LaOBr (P4/nmm, No. 129)
functional: r2SCAN
mean atomic volume: 22 Å^3/atom
observed: volume 21.07 Å³/atom (diffraction)

Sr3Ge2N2 (P21/m)
functional: r2SCAN+rVV10
mean atomic volume: 22 Å^3/atom
observed: volume 22.34 Å³/atom (diffraction)

TiCu<sub>4</sub>S<sub>4</sub> (I-42m, No. 121)
functional: r2SCAN+D4
mean atomic volume: 17 Å^3/atom

spinel Ga<sub>2</sub>ZnO<sub>4</sub> (Fd-3m, No. 227)
functional: r2SCAN+rVV10
mean atomic volume: 10 Å^3/atom

Rh<sub>6</sub>MgP<sub>4</sub> (P-6m2, No. 187)
functional: r2SCAN+rVV10
mean atomic volume: 14 Å^3/atom
observed: volume 13.69 Å³/atom (diffraction)

rutile-type ZrO<sub>2</sub> (P4<sub>2</sub>/mnm, No. 136)
functional: rev-vdW-DF2
mean atomic volume: 13 Å^3/atom
observed: ZrO2 (P21/c): volume 11.88 Å³/atom (diffraction)

FeLi<sub>2</sub>O<sub>3</sub> (C2/m, No. 12)
functional: r2SCAN
mean atomic volume: 8 Å^3/atom

Sr<sub>3</sub>Li<sub>4</sub>Sb<sub>4</sub> (Immm, No. 71)
functional: r2SCAN
mean atomic volume: 26 Å^3/atom
observed: volume 26.35 Å³/atom (diffraction)

Cu<sub>2</sub>Ge (P4/nmm, No. 129)
functional: PBEsol
mean atomic volume: 13 Å^3/atom

BaB<sub>2</sub>Se<sub>6</sub> (Cmce, No. 64)
functional: r2SCAN+rVV10
mean atomic volume: 25 Å^3/atom
observed: volume 24.85 Å³/atom (diffraction)

LaAs2 (Cc)
functional: r2SCAN+rVV10
mean atomic volume: 25 Å^3/atom
observed: volume 24.90 Å³/atom (295 K, diffraction)

Mo<sub>6</sub>NaSe<sub>2</sub>S<sub>6</sub> (R-3, No. 148)
functional: r2SCAN
mean atomic volume: 19 Å^3/atom

K<sub>3</sub>AsO<sub>4</sub> (Pnma, No. 62)
functional: r2SCAN
mean atomic volume: 18 Å^3/atom
observed: K3AsO4 (Cccm): volume 15.93 Å³/atom (diffraction)

MoTiB<sub>4</sub> (Cmcm, No. 63)
functional: r2SCAN
mean atomic volume: 9 Å^3/atom

Cu<sub>4</sub>KP<sub>2</sub> (R-3m, No. 166)
functional: r2SCAN
mean atomic volume: 17 Å^3/atom

Pd<sub>4</sub>Ba<sub>2</sub>Sb<sub>2</sub>S (P-3m1, No. 164)
functional: PBEsol
mean atomic volume: 24 Å^3/atom